Computed values

| formula | symmetry | system | functional | remark | result | experimental value |
|---|---|---|---|---|---|---|
| Sc3In2N5 | C2/m, No. 12 | - | DFT-LDA | - | mh* (harmonic average over directions) 0.460 m_0 | - |
| GeSi2O6 | C222, No. 21 | uniaxial strain ε = +1% along [100] | r2SCAN meta-GGA | doubtful | mh* (harmonic average over directions) 2.779 m_0 | - |
| K3TaNb2O9 | Cm, No. 8 | +2% biaxial strain parallel to (001) | DFT (PBEsol) | - | cell length a 5.762 Å; lattice parameter b 17.27 Å; unit-cell parameter c 3.943 Å; crystal density 5.314 g/cc; average distance from each atom to its closest neighbor 2.079 Å; shortest O–neighbor distance in the first coordination shell 1.881 Å | - |
| NiCu2Sn | Pmmn | - | DFT (PBEsol) | - | cell volume per atom 13.3 A^3/atom | NiCu2Sn (Fm-3m): volume 13.26 Å³/atom (diffraction) |
| brookite titania | Pbca, No. 61 | - | r2SCAN meta-GGA | - | maximum distance from O to its first-shell neighbors 2.053 Å | - |
| La2RuVO6 | P4/mmm, No. 123 | - | rSCAN | doubtful: it includes the strain energy of another functional's geometry | E_form -2.79 eV atom⁻¹ | - |
| Sb2Se3 | Pnnm | - | PBE+D3(BJ) | - | crystal density 6.168 g/cc; average distance from each atom to its closest neighbor 2.694 Å; cell length a 9.890 Å; lattice parameter b 13.18 Å; unit-cell parameter c 3.970 Å; average distance from the Sb site to its 3 nearest neighbors 2.767 Å | Sb2Se3 (orthorhombic, Pnma): density 5.84 g/cm³ |
| magnesium silicon phosphide (MgSiP2) | P3m1, No. 156 | - | MACE-MPA-0 (machine-learned potential) | - | cell volume per atom 21.4 A^3/atom | MgSiP2 (I-42d): volume 20.65 Å³/atom (diffraction) |